InSi23 in Pm-3n, at 300 K; r2SCAN (remark: metallic, and in good metals electrons carry most of the heat; the lattice part leaves out scattering by electrons, so may be too high); lattice thermal conductivity: 14 W/(m K); isotopically pure lattice thermal conductivity: 14 W/(m K); lattice thermal conductivity in 100 nm grains: 6.3 W/(m K); lattice thermal diffusivity: 9.1 mm²/s; isochoric heat capacity: 1.53 MJ/(m³ K); heat capacity weighted anharmonic linewidth percent of frequency: 0.83
In<sub>8</sub>As<sub>7</sub>P in F-43m, at a temperature of 300 K; r²SCAN+rVV10; lattice thermal conductivity: 26 W/(m K); isotopically pure lattice thermal conductivity: 26 W/(m K); lattice thermal conductivity in 100 nm grains: 6.4 W/(m K); lattice thermal diffusivity: 18 mm²/s; isochoric heat capacity: 1.41 MJ/(m³ K); heat capacity weighted anharmonic linewidth percent of frequency: 0.93
Rb<sub>5</sub>CuO<sub>2</sub>Te in P4/mmm, at a temperature of 300 K; r²SCAN+rVV10; lattice thermal conductivity: 1.1 W/(m K); isotopically pure lattice thermal conductivity: 1.1 W/(m K); lattice thermal conductivity in 100 nm grains: 0.81 W/(m K); lattice thermal diffusivity: 0.87 mm²/s; isochoric heat capacity: 1.21 MJ/(m³ K); heat capacity weighted anharmonic linewidth percent of frequency: 5.3
KBa<sub>4</sub>Bi<sub>3</sub>O in I4/mcm, at a temperature of 300 K; r²SCAN+rVV10; lattice thermal conductivity: 1.0 W/(m K); isotopically pure lattice thermal conductivity: 1.0 W/(m K); lattice thermal conductivity in 100 nm grains: 0.74 W/(m K); lattice thermal diffusivity: 0.94 mm²/s; isochoric heat capacity: 1.08 MJ/(m³ K); heat capacity weighted anharmonic linewidth percent of frequency: 1.7
Rb<sub>2</sub>GeSi<sub>3</sub>O<sub>9</sub> in P6<sub>3</sub>/m, at a temperature of 600 K; r2SCAN; lattice thermal conductivity (a): 2.1 W/(m K); lattice thermal conductivity (b): 2.1 W/(m K); lattice thermal conductivity (c): 3.2 W/(m K)
BaSr4Au2O8 in I4/mmm, at 300 K; r2SCAN; lattice thermal conductivity (a): 3.8 W/(m K); lattice thermal conductivity (b): 3.8 W/(m K); lattice thermal conductivity (c): 4.6 W/(m K)
CrCl<sub>2</sub> in Pnnm, at a temperature of 300 K; r²SCAN+U; lattice thermal conductivity (a): 0.71 W/(m K); lattice thermal conductivity (b): 0.75 W/(m K); lattice thermal conductivity (c): 5.3 W/(m K)
Cs<sub>2</sub>CuMnCl<sub>6</sub> in P4/nmm, at a temperature of 300 K; r²SCAN+U+rVV10; lattice thermal conductivity: 0.85 W/(m K); isotopically pure lattice thermal conductivity: 0.86 W/(m K); lattice thermal conductivity in 100 nm grains: 0.75 W/(m K); lattice thermal diffusivity: 0.55 mm²/s; isochoric heat capacity: 1.56 MJ/(m³ K); heat capacity weighted anharmonic linewidth percent of frequency: 6.5
BaSrS<sub>2</sub> in R-3m, at a temperature of 600 K; r²SCAN+rVV10; lattice thermal conductivity (a): 2.8 W/(m K); lattice thermal conductivity (b): 2.8 W/(m K); lattice thermal conductivity (c): 2.9 W/(m K)
ZnCO<sub>3</sub> in Pnma, at a temperature of 300 K; r2SCAN; lattice thermal conductivity: 3.2 W/(m K); isotopically pure lattice thermal conductivity: 3.2 W/(m K); lattice thermal conductivity in 100 nm grains: 2.6 W/(m K); lattice thermal diffusivity: 1.2 mm²/s; isochoric heat capacity: 2.71 MJ/(m³ K); heat capacity weighted anharmonic linewidth percent of frequency: 3.6 [measured: ZnCO3 (R-3c): thermal conductivity = 3.31 W/(m K) (polycrystal, 99% dense, 308 K, measured on a machined disk)]
BaAu2SiTe4 in I222, at 300 K; r²SCAN+rVV10; lattice thermal conductivity: 0.57 W/(m K); isotopically pure lattice thermal conductivity: 0.57 W/(m K); lattice thermal conductivity in 100 nm grains: 0.50 W/(m K); lattice thermal diffusivity: 0.47 mm²/s; isochoric heat capacity: 1.22 MJ/(m³ K); heat capacity weighted anharmonic linewidth percent of frequency: 4.8
RhF<sub>4</sub> in Fdd2, at a temperature of 600 K; r2SCAN; lattice thermal conductivity (a): 2.4 W/(m K); lattice thermal conductivity (b): 3.2 W/(m K); lattice thermal conductivity (c): 1.6 W/(m K)
Ba<sub>3</sub>AgSbO<sub>6</sub> in R-3c, at a temperature of 300 K; r2SCAN; lattice thermal conductivity: 1.9 W/(m K); isotopically pure lattice thermal conductivity: 1.9 W/(m K); lattice thermal conductivity in 100 nm grains: 1.5 W/(m K); lattice thermal diffusivity: 0.90 mm²/s; isochoric heat capacity: 2.11 MJ/(m³ K); heat capacity weighted anharmonic linewidth percent of frequency: 3.5
Cu2GaAlSe2S2 in C2, at 600 K; r2SCAN; lattice thermal conductivity (a): 2.8 W/(m K); lattice thermal conductivity (b): 2.9 W/(m K); lattice thermal conductivity (c): 3.0 W/(m K)
Sr<sub>2</sub>ZnSbN in P2<sub>1</sub>/m, at a temperature of 600 K; r²SCAN+rVV10; lattice thermal conductivity (a): 1.5 W/(m K); lattice thermal conductivity (b): 2.0 W/(m K); lattice thermal conductivity (c): 1.1 W/(m K)
YVO<sub>3</sub> in P6<sub>3</sub>cm, at a temperature of 300 K; r²SCAN+U; lattice thermal conductivity (a): 10 W/(m K); lattice thermal conductivity (b): 10 W/(m K); lattice thermal conductivity (c): 12 W/(m K)
TiSb<sub>3</sub>S<sub>8</sub> in R-3m, at a temperature of 600 K; r²SCAN+rVV10 (remark: metallic, and in good metals electrons carry most of the heat; the lattice part leaves out scattering by electrons, so may be too high); lattice thermal conductivity (a): 3.5 W/(m K); lattice thermal conductivity (b): 3.5 W/(m K); lattice thermal conductivity (c): 0.99 W/(m K)
BiInS in C2/m, at a temperature of 600 K; r²SCAN+rVV10; lattice thermal conductivity: 1.4 W/(m K); isotopically pure lattice thermal conductivity: 1.4 W/(m K); lattice thermal conductivity in 100 nm grains: 1.1 W/(m K); lattice thermal diffusivity: 1.0 mm²/s; isochoric heat capacity: 1.37 MJ/(m³ K); heat capacity weighted anharmonic linewidth percent of frequency: 3.6
MgSbAsO<sub>6</sub> in P-31c, at a temperature of 300 K; r2SCAN; lattice thermal conductivity (a): 15 W/(m K); lattice thermal conductivity (b): 15 W/(m K); lattice thermal conductivity (c): 5.9 W/(m K)
Ag<sub>2</sub>CuSbS<sub>4</sub> in I-42m, at a temperature of 300 K; r2SCAN; lattice thermal conductivity: 0.93 W/(m K); isotopically pure lattice thermal conductivity: 0.94 W/(m K); lattice thermal conductivity in 100 nm grains: 0.77 W/(m K); lattice thermal diffusivity: 0.54 mm²/s; isochoric heat capacity: 1.73 MJ/(m³ K); heat capacity weighted anharmonic linewidth percent of frequency: 5.2
BaSnOTe in Pnma, at 300 K; r²SCAN+rVV10; lattice thermal conductivity (a): 0.75 W/(m K); lattice thermal conductivity (b): 1.3 W/(m K); lattice thermal conductivity (c): 1.0 W/(m K)
AgRu(PO<sub>4</sub>)<sub>2</sub> in C2/m, at a temperature of 600 K; r2SCAN; lattice thermal conductivity: 1.7 W/(m K); isotopically pure lattice thermal conductivity: 1.7 W/(m K); lattice thermal conductivity in 100 nm grains: 1.6 W/(m K); lattice thermal diffusivity: 0.57 mm²/s; isochoric heat capacity: 2.89 MJ/(m³ K); heat capacity weighted anharmonic linewidth percent of frequency: 6.6
CuBSeS in I2<sub>1</sub>2<sub>1</sub>2<sub>1</sub>, at a temperature of 300 K; r2SCAN; lattice thermal conductivity (a): 6.2 W/(m K); lattice thermal conductivity (b): 6.5 W/(m K); lattice thermal conductivity (c): 8.0 W/(m K)
AgNiPd<sub>2</sub>O<sub>6</sub> in C2/m, at a temperature of 600 K; r²SCAN+U; lattice thermal conductivity (a): 4.4 W/(m K); lattice thermal conductivity (b): 4.5 W/(m K); lattice thermal conductivity (c): 0.98 W/(m K)